Computed values

With DFT (r2SCAN), we obtain for a zinc atom occupying an aluminum lattice site (4-fold site) in Al<sub>6</sub>TiPt<sub>2</sub> (C2/m) (on 1 of 24 sublattice sites) a density of states within about 0.4 eV of the Fermi energy of 0.543 states/eV per atom.
With DFT (PBE), we obtain for a neutral missing oxygen atom (site 2 of 4) in Cu<sub>3</sub>LaBa<sub>2</sub>O<sub>7</sub> (Pmmm) (simulation box of 26 atoms) (remark: doubtful) a density of states within about 0.4 eV of the Fermi energy of 0.283 states/eV per atom.
With DFT-LDA, we obtain for MnCuSb (I-4m2) a density of states within about 0.4 eV of the Fermi energy of 0.337 states/eV per atom and a largest atomic spin magnetic moment of 4.225 Bohr magnetons. As measured, MnCuSb (cubic half-Heusler, F-43m) has an ordered moment of 3.95 μB (for Mn).
Calculations on ordered HgS<sub>0.2</sub>Te<sub>0.8</sub> (R3m) with TPSS yield a density of states within about 0.4 eV of the Fermi energy of 0.065 states/eV per atom.
With optB88-vdW, we obtain for a phosphorus atom occupying a carbon lattice site (site 1 of 2) in Si<sub>3</sub>CGe<sub>2</sub> (Cm) (on 1 of 6 sublattice sites) a density of states within about 0.4 eV of the Fermi energy of 0.129 states/eV per atom.
With RPBE, we obtain for a neutral Nb interstitial in BaPbNb2O6 (P4/mmm) (30-atom cell) a density of states within about 0.4 eV of the Fermi energy of 0.324 states/eV per atom.
Calculations on Al<sub>3</sub>Ru<sub>2</sub> (I4/mmm) with DFT (PBE) yield a density of states within about 0.4 eV of the Fermi energy of 0.328 states/eV per atom.
Calculations on a neutral Cu-on-P antisite in SrCuP (P63/mmc) (24-atom cell) with DFT (PBE) (remark: doubtful) yield a density of states within about 0.4 eV of the Fermi energy of 0.237 states/eV per atom.
With DFT (PBE), we obtain for VSi<sub>5</sub>C<sub>6</sub> (P-4m2) a density of states within about 0.4 eV of the Fermi energy of 0.219 states/eV per atom.
With DFT-LDA, we obtain for a neutral interstitial hydrogen atom in ordered Ti<sub>0.5</sub>Zr<sub>0.5</sub>SSe (P-3m1) (simulation box of 24 atoms) a density of states within about 0.4 eV of the Fermi energy of 0.322 states/eV per atom.
Calculations on an antimony atom occupying a vanadium lattice site in VMoS<sub>4</sub> (P-6m2) (on 1 of 4 sublattice sites) with r2SCAN+D3(BJ) yield a density of states within about 0.4 eV of the Fermi energy of 0.128 states/eV per atom, a spin polarization near E<sub>F</sub> of 23.14 %, a cell spin magnetic moment of 3.868 Bohr magnetons and a largest atomic spin magnetic moment of 1.271 Bohr magnetons.
With DFT (r2SCAN), we obtain for a neutral Nb-on-V antisite in Nb2VTiN4 (P-3m1) (32-atom cell) a density of states within about 0.4 eV of the Fermi energy of 0.480 states/eV per atom.
Calculations on a neutral copper-on-silicon antisite (next to 3 Cu and 6 Sc) in CuScSi (P31m) (simulation box of 27 atoms) with DFT-LDA yield a density of states within about 0.4 eV of the Fermi energy of 0.386 states/eV per atom.
With DFT (PBE), we obtain for a neutral N vacancy (next to 4 Nb and 2 Ta) in TaNb3N4 (P-6m2) (24-atom cell) a density of states within about 0.4 eV of the Fermi energy of 0.262 states/eV per atom.
Calculations on a neutral missing cadmium atom (site 1 of 2) in ordered Cd<sub>0.75</sub>Mg<sub>0.25</sub>Se (R-3m) (simulation box of 32 atoms) with optB86b-vdW yield a density of states within about 0.4 eV of the Fermi energy of 0.482 states/eV per atom.
With GFN1-xTB (tight binding), we obtain for In substituting for W (site 1 of 2) in NbW2MoS8 (P3m1) (1 in 6) (remark: doubtful: it relaxed to a cell whose proportions differ from the given one's by over 8%) a density of states within about 0.4 eV of the Fermi energy of 0.375 states/eV per atom.
Calculations on Cu substituting for Au in CoAuSi2 (Pmn21) (25% Cu) with TPSS (remark: doubtful: the average over energy may be far from the value at the Fermi level itself, and can even change the other way) yield a density of states within about 0.4 eV of the Fermi energy of 0.315 states/eV per atom.
With DFT (PBE), we obtain for a sheet of TiSnSe4 a density of states within about 0.4 eV of the Fermi energy of 0.308 states/eV per atom.
Calculations on P substituting for Si (site 5 of 5) in Sn3Si5 (P3m1) (20% P) with DFT (PBEsol) yield a density of states within about 0.4 eV of the Fermi energy of 0.267 states/eV per atom.
With rSCAN, we obtain for In (Fm-3m) a density of states within about 0.4 eV of the Fermi energy of 0.469 states/eV per atom.
With DFT (PBE), we obtain for Al<sub>2</sub>RuB<sub>6</sub> (R-3m) a density of states within about 0.4 eV of the Fermi energy of 0.407 states/eV per atom.
Calculations on Mo substituting for Ti in ZrTiSi4 (Amm2) (1 in 5) with DFT (r2SCAN) yield a density of states within about 0.4 eV of the Fermi energy of 0.310 states/eV per atom.
Calculations on ordered W<sub>0.8</sub>Mo<sub>0.2</sub>N (Amm2) with DFT (r2SCAN) yield a density of states within about 0.4 eV of the Fermi energy of 0.521 states/eV per atom.
Calculations on Si<sub>2</sub>CGe (P3m1) with GFN1-xTB (tight binding) yield a density of states within about 0.4 eV of the Fermi energy of 0.081 states/eV per atom.
With DFT (PBEsol), we obtain for AgTi<sub>3</sub>S<sub>3</sub> (P6<sub>3</sub>/mmc) a density of states within about 0.4 eV of the Fermi energy of 0.867 states/eV per atom.
With DFT (PBE), we obtain for an iodine atom occupying a tellurium lattice site (site 1 of 4) in WTe<sub>2</sub> (Pmn2<sub>1</sub>) (12.5% I substitution) a density of states within about 0.4 eV of the Fermi energy of 0.303 states/eV per atom.
Calculations on Y substituting for Hf in HfZr4 (P-6m2) (25% Y) with DFT (r2SCAN) yield a density of states within about 0.4 eV of the Fermi energy of 0.973 states/eV per atom.
With DFT-LDA, we obtain for Sn substituting for Bi in In2GaP2Bi (P3m1) (1 in 4) a density of states within about 0.4 eV of the Fermi energy of 0.100 states/eV per atom.
Calculations on a neutral Bi vacancy in rock-salt YBi (Fm-3m) (32-atom cell) with r2SCAN+SOC yield a density of states within about 0.4 eV of the Fermi energy of 0.234 states/eV per atom.
Calculations on a silver atom occupying a ruthenium lattice site (8-fold site) in Ga<sub>4</sub>Ru<sub>3</sub> (C2/m) (16.7% Ag-doped, under -0.5% (100) epitaxial strain) with DFT (PBEsol) yield a density of states within about 0.4 eV of the Fermi energy of 0.647 states/eV per atom.
With revTPSS, we obtain for FeNiO2 (P4/mmm) (remark: doubtful) a density of states within about 0.4 eV of the Fermi energy of 0.660 states/eV per atom and a spin polarization near E<sub>F</sub> of -93.62 %.
Calculations on P substituting for Se (site 1 of 4) in NbW2MoSe8 (Pmm2) (1 in 16) with PBE+D3(BJ) (remark: doubtful) yield a density of states within about 0.4 eV of the Fermi energy of 0.378 states/eV per atom.